Calculated properties

Compound & Symmetry & System & Functional & Remark & Result & experiment \\
\hline
Ta & Im$\bar{3}$m, no. 229 & - & LAK & - & volume 19.0 Å^3/atom & volume 18.01 Å³/atom (diffraction) \\
Mo$_{3}$Ta & P4/mmm, no. 123 & - & DFT (r2SCAN) & - & phonon-limited in-plane resistivity ρ$_{ab}$ at 300 K 4.577 uOhm cm; phonon contribution to the c-axis resistivity at 300 K 4.527 uOhm cm; λ$_{ep}$ 0.249; electron mean free path (EMFP) at 300 K 18.95 nm & - \\
AuGeLa & P6$_{3}$mc, no. 186 & +1.5% biaxial strain in the (0001) plane, other dimensions held & DFT (r2SCAN) & doubtful & electronic DOS in a window of about ±0.2 eV centered on the Fermi energy 0.151 states/eV per atom & - \\
CaSb$_{2}$Zn$_{2}$ & P$\bar{3}$m1, no. 164 & - & TPSS & - & volume 25.3 Å^3/atom & volume 25.50 Å³/atom (diffraction) \\
K2NiF4-type Ba$_{2}$O$_{4}$Sn & - & -0.8% uniaxial strain along [001] & HSE06@PBE & - & calculated E$_{g}$ 4.43 eV & - \\
TiSiC2 & P3m1 & - & DFT (PBEsol) & - & Θ$_{D}$ (elastic) 684.2 K & - \\
AlSb & F$\bar{4}$3m, no. 216 & - & DFT (PBE) & - & volume 30.3 Å^3/atom & volume 28.86 Å³/atom (diffraction) \\
tetragonal CsF$_{2}$H & - & - & DFT (PBEsol) & - & lowest zone-center optical phonon frequency (negative if imaginary) 49.09 cm⁻¹ & - \\
AgPd & P4/mmm, no. 123 & on the lattice of PdZn & DFT (PBEsol) & - & calculated E$_{g}$ 0.00 eV & - \\
NiAs-type SnCu & P63/mmc & -1.2% biaxial strain in the (0001) plane & SevenNet-l3i5 (machine-learned potential) & - & volume 19.1 Å^3/atom & unstrained SnCu (P63/mmc): volume 19.33 Å³/atom (diffraction) \\
CsCl-type MgPd & - & - & DFT (r2SCAN) & - & volume 15.7 Å^3/atom & volume 15.19 Å³/atom (diffraction) \\
AsB$_{2}$Sb & R3m, no. 160 & +3% uniaxial strain along [0001] & DFT (PBEsol) & - & unit-cell parameter a 3.531 Å; c-axis lattice parameter 17.91 Å; crystal density 5.623 g/cm3; mean NN distance 2.139 Å; distance from antimony to the closest atom in its first coordination shell 2.211 Å; distance from Sb to its farthest first-shell neighbor 2.327 Å & - \\